Computed values

[DFT-HSE06] ordered Sn0.4Ge0.3Si0.3 [#44] (remark: doubtful: it includes the strain energy of another functional's geometry): formation energy = 0.11 eV per atom
[r2SCAN-L] YSc2In2N5 [#166], biaxially strained by -0.75% in the (0001) plane: calculated smallest direct gap = 1.946 eV
[DFT-HSE06] CoFBr [P21/m]: calculated band gap = 3.52 eV
[PET-MAD-S 1.6 (machine-learned potential)] spinel dimagnesium silicate, +1.5% uniaxial deformation along [111]: volume = 9.4 Å³ per atom [experiment: unstrained Mg2SiO4 (Fd-3m): volume = 9.36 Å³/atom (diffraction)]